Calculated properties

When tetragonal SnCoGe (space group No. 129) is calculated with r²SCAN, the volume is 17.0 Å³/atom.
When orthorhombic MoY$_{2}$N$_{4}$ (space group No. 62) is calculated with r²SCAN, the density is 5.11 g/cm³ and the cohesive energy is 6.16 eV/atom.
When monoclinic MoAuN (space group No. 12) is calculated with r²SCAN, the formation energy is -0.30 eV/atom.
We ran r²SCAN on Sr4Tc5O15 (space group P4/m) and found that its density is 5.97 g/cm³, its energy above competing phases is 27 meV/atom, its cohesive energy is 5.65 eV/atom and its states at Fermi level is 0.45 per eV per atom.
When NiAs-type vanadium monotelluride is calculated with HSE06, the calculated least direct gap is 1.05 eV and the calculated band gap with spin-orbit coupling is 0.94 eV.
We ran HSE06 on monoclinic Y$_{2}$SrF$_{8}$ (space group No. 12) and found that its calculated band gap is 9.45 eV.
We ran r²SCAN on orthorhombic RhNbGe (space group No. 62) and found that its formation energy is -0.67 eV/atom.
We ran r²SCAN+rVV10 on monoclinic VMn$_{2}$S$_{4}$ (space group No. 10) and found that its density is 3.97 g/cm³, its energy above competing phases is 15 meV/atom, its cohesive energy is 4.53 eV/atom and its states at Fermi level is 0.16 per eV per atom.
We ran r²SCAN on MgCrN2 (space group R-3m) and found that its formation energy is -0.84 eV/atom.
We ran r²SCAN+U+rVV10 on Co2Sb2O5 (space group Pbam) and found that its density is 5.93 g/cm³ and its energy above competing phases is 131 meV/atom.
In the lab, PbO (Pbcm) shows a volume of 19.30 Å³/atom (diffraction). When β-lead monoxide is calculated with r²SCAN+rVV10, the volume is 19.2 Å³/atom.
When monoclinic Ta$_{2}$MgO$_{5}$ (space group No. 13) is calculated with r²SCAN, the volume is 11.2 Å³/atom.